Calculated properties

| formula | symmetry | case | functional | remark | result | measured |
|---|---|---|---|---|---|---|
| Mg2PI | R3m | - | vdW-DF2 | - | lowest Γ-point phonon frequency excluding acoustic modes (imaginary reported as negative) 52.27 cm^-1 | - |
| orthorhombic ordered Zr₀.₅Ti₀.₅O₂ | Cmmm | under biaxial strain of -0.8% in the (100) plane | DFT-PBEsol | - | lowest Γ-point phonon frequency excluding acoustic modes (imaginary reported as negative) -133.2 cm^-1 | - |
| rhombohedral ordered Mg₀.₅Zn₀.₅Se | R3̄m | +2% [0001] uniaxial strain | DFT-r2SCAN | - | lowest Γ-point phonon frequency excluding acoustic modes (imaginary reported as negative) 56.74 cm^-1 | - |
| TiNbMo2 | C2/m | - | PET-OMat-S (machine-learned potential) | - | lowest Γ-point phonon frequency excluding acoustic modes (imaginary reported as negative) 151.8 cm^-1 | - |
| monoclinic Al₈C₃Si₃ | C2/m | - | PET-OMat-S (machine-learned potential) | - | lowest Γ-point phonon frequency excluding acoustic modes (imaginary reported as negative) -86.78 cm^-1 | - |
| tetragonal ordered Zr₀.₅Ti₀.₅N | P4/mmm | +1% [001] uniaxial strain | PET-OMat-S (machine-learned potential) | - | lowest Γ-point phonon frequency excluding acoustic modes (imaginary reported as negative) 214.6 cm^-1 | - |
| orthorhombic BiGa₂N₃ | Imm2 | - | MACE-MPA-0+D3(BJ) (machine-learned potential) | - | lowest Γ-point phonon frequency excluding acoustic modes (imaginary reported as negative) 84.50 cm^-1 | - |
| ZnInGaTe4 | C2 | - | DFT-PBEsol | doubtful: it relaxed to a cell whose proportions differ from the given one's by over 8% | lowest Γ-point phonon frequency excluding acoustic modes (imaginary reported as negative) 52.87 cm^-1; average high-frequency dielectric constant 11.25; long-wavelength index of refraction (isotropic average) 3.354 | - |
| tetragonal LiMg₆GaO₈ | P4/mmm | +2% uniaxial deformation along [110], cell otherwise fixed | DFT-PBE | - | lowest Γ-point phonon frequency excluding acoustic modes (imaginary reported as negative) 115.9 cm^-1; average high-frequency dielectric constant 3.467; long-wavelength index of refraction (isotropic average) 1.862 | - |
| trigonal ordered Ga₀.₅Al₀.₅N | P3m1 | - | DFT-PBE | - | lowest Γ-point phonon frequency excluding acoustic modes (imaginary reported as negative) 182.0 cm^-1; average high-frequency dielectric constant 5.189; long-wavelength index of refraction (isotropic average) 2.278; birefringence n∥ − n⊥ relative to the optic axis 0.037 | Ga0.5Al0.5N (alloy, P63mc): electronic permittivity 4.4 (film, in the basal plane, infrared ellipsometry) |
| monoclinic AgCuAl | C2/m | - | PET-OMAD-S (machine-learned potential) | - | lowest Γ-point phonon frequency excluding acoustic modes (imaginary reported as negative) 75.87 cm^-1 | - |
| trigonal ordered Ge₀.₂₅Si₀.₇₅ | P3m1 | at 2 GPa | Tersoff (force field) | - | lowest Γ-point phonon frequency excluding acoustic modes (imaginary reported as negative) 143.9 cm^-1 | - |
| tetradymite-type Sb2SeTe2 | R-3m | - | vdW-DF-C09 | - | lowest Γ-point phonon frequency excluding acoustic modes (imaginary reported as negative) 49.36 cm^-1 | - |
| tetragonal ordered In₀.₅Al₀.₅Sb | P4̄m2 | under biaxial strain of -2.25% in the (001) plane | MACE-MPA-0 (machine-learned potential) | - | lowest Γ-point phonon frequency excluding acoustic modes (imaginary reported as negative) 51.65 cm^-1 | - |
| orthorhombic ordered ZnS₀.₅Se₀.₅ | Pmn2₁ | - | DFT-r2SCAN | - | lowest Γ-point phonon frequency excluding acoustic modes (imaginary reported as negative) 58.58 cm^-1; average high-frequency dielectric constant 5.849; long-wavelength index of refraction (isotropic average) 2.418 | - |
| niobium diselenide | - | sheet, isotropic in-plane strain of -1.5% | DFT-PBE | - | lowest Γ-point phonon frequency excluding acoustic modes (imaginary reported as negative) 127.0 cm^-1 | - |
| α-lithium aluminum oxide | - | - | CHGNet 0.3.0+D3(BJ) (machine-learned potential) | - | lowest Γ-point phonon frequency excluding acoustic modes (imaginary reported as negative) 282.5 cm^-1 | - |
| rhombohedral InAlO₃ | R3m | -0.8% [0001] uniaxial strain | SevenNet-l3i5+D3(BJ) (machine-learned potential) | - | lowest Γ-point phonon frequency excluding acoustic modes (imaginary reported as negative) 176.4 cm^-1 | - |
| LiC | Immm | -1% biaxial strain in the (001) plane | DFT-PBE | - | lowest Γ-point phonon frequency excluding acoustic modes (imaginary reported as negative) 282.9 cm^-1 | - |
| InGaS2 | - | sheet | DFT-PBEsol | - | lowest Γ-point phonon frequency excluding acoustic modes (imaginary reported as negative) 53.80 cm^-1 | - |
| monoclinic lutetium tantalate | Pc | - | DFT (LDA) | - | lowest Γ-point phonon frequency excluding acoustic modes (imaginary reported as negative) 91.48 cm^-1 | - |
| rhombohedral ordered InP₀.₂As₀.₂Sb₀.₆ | R3m | - | PET-MAD-S 1.6 (machine-learned potential) | - | lowest Γ-point phonon frequency excluding acoustic modes (imaginary reported as negative) 27.27 cm^-1 | - |
| trigonal TaWMo₂S₈ | P3m1 | - | GFN1-xTB (tight binding) | - | lowest Γ-point phonon frequency excluding acoustic modes (imaginary reported as negative) 13.69 cm^-1 | - |
| ZrTiC2 | R-3m | - | DFT-PBEsol | - | lowest Γ-point phonon frequency excluding acoustic modes (imaginary reported as negative) 225.3 cm^-1 | - |
| perovskite potassium magnesium trifluoride | Pm3̄m | - | DFT-PBEsol | - | lowest Γ-point phonon frequency excluding acoustic modes (imaginary reported as negative) 147.5 cm^-1; average high-frequency dielectric constant 2.097; long-wavelength index of refraction (isotropic average) 1.448; birefringence n∥ − n⊥ relative to the optic axis 0.000 | electronic permittivity 2.04 (cubic perovskite), refractive index 1.404 (at 632.8 nm) |
| rhombohedral InBN₂ | R3m | - | PET-OMat-S (machine-learned potential) | - | lowest Γ-point phonon frequency excluding acoustic modes (imaginary reported as negative) 160.4 cm^-1 | - |
| orthorhombic ordered In₀.₅Al₀.₅P₀.₅As₀.₅ | Pmm2 | in the InGaPAs lattice | DFT-PBEsol | - | lowest Γ-point phonon frequency excluding acoustic modes (imaginary reported as negative) 75.15 cm^-1 | - |
| orthorhombic HfZr₂SiO₈ | Pmm2 | - | SevenNet-l3i5 (machine-learned potential) | - | lowest Γ-point phonon frequency excluding acoustic modes (imaginary reported as negative) -220.2 cm^-1 | - |
| rhombohedral ordered AlAs₀.₅Sb₀.₅ | R3m | sheared by +2.4% between the [0001] and [11̄00] axes | PET-OMat-S (machine-learned potential) | - | lowest Γ-point phonon frequency excluding acoustic modes (imaginary reported as negative) 58.15 cm^-1 | - |
| monoclinic ordered Cd₀.₅Hg₀.₅I₂ | C2/m | - | DFT (LDA) | - | lowest Γ-point phonon frequency excluding acoustic modes (imaginary reported as negative) 37.00 cm^-1 | - |
| trigonal ordered Si₀.₅Ge₀.₅ | P3m1 | - | DFT-PBEsol | - | lowest Γ-point phonon frequency excluding acoustic modes (imaginary reported as negative) 53.97 cm^-1 | - |
| InBAs2 | P-4m2 | +4.5% biaxial strain in the (001) plane | PET-OMAD-S (machine-learned potential) | - | lowest Γ-point phonon frequency excluding acoustic modes (imaginary reported as negative) 84.88 cm^-1 | - |